When CsSe3 [P-1] (+2.4% uniaxial strain along [001]) is calculated with PBEsol, the mean electron mass is 0.82 electron masses. When MgCN2 [R-3m] (-1.5% biaxial strain in the (11-20) plane) is calculated with SCAN+rVV10 (remark: doubtful), the mean electron mass is 0.93 electron masses. We ran r²SCAN on Sn3Si6C [Imm2] (+1% biaxial strain in the (001) plane) and found that its energy relative to the unstrained cell is 1.888 meV/atom and its mean in-plane stress, positive in tension is 1.372 GPa. We ran SCAN+rVV10 on Ca4SbSe2Cl [#139] and found that its energy of formation is -1.99 eV per atom. When Pd5Ni5Nb2 [#47] is calculated with r²SCAN, the energy of formation is -0.20 eV per atom. When Sn3La5 [#193] is calculated with PBEsol, the density of states within about 0.4 eV of the Fermi level is 1.146 states/eV per atom. We ran r²SCAN on CoLa2MgO6 [#148] (-0.8% uniaxial strain parallel to [0001]) and found that its volume is 11.3 Å³ per atom. When AgAu3Pb [C2/c] is calculated with PBEsol, the density is 15.90 g/cm³, the mean distance to the nearest neighbour is 2.903 Å, the lattice constant a is 5.099 Å, the lattice constant c is 5.101 Å, the β of the conventional cell is 106.7 ° and the mean distance from the Pb site to its 12 nearest neighbours is 3.009 Å. We ran PBEsol on RhTi [#123] (+3% uniaxial strain parallel to [001]) and found that its volume is 14.5 Å³ per atom. In the lab, unstrained RhTi (P4/mmm) shows a volume of 14.60 Å³/atom (diffraction). When TaNiB [Cmcm] (at 8 GPa) is calculated with PBEsol, the volume is 10.6 Å³ per atom. When elemental bismuth-IV (-1% uniaxial strain parallel to [010]) is calculated with HSEsol, the calculated band gap is 0.00 eV. In experiments on Bi (phase not stated), the band gap is 0.8 eV (monolayer, planar honeycomb bonded to SiC(0001), topologically nontrivial gap). We ran r²SCAN on Cd2SrF6 [#12] and found that its energy of formation is -3.00 eV per atom. When ZrY2CaO6 [#146] ([0001]–[11-20] shear strain: +2.25%) is calculated with PBEsol, the calculated smallest direct gap is 4.712 eV. When Mo13Zr3 [#38] is calculated with PET-MAD-S 1.6 (machine-learned potential), the bulk modulus is 161 GPa. When BiPbAu [#156] is calculated with TM, the calculated band gap is 0.00 eV. When V3Ca2O8 [#12] is calculated with HISS, the net moment is 0.23 μB per atom.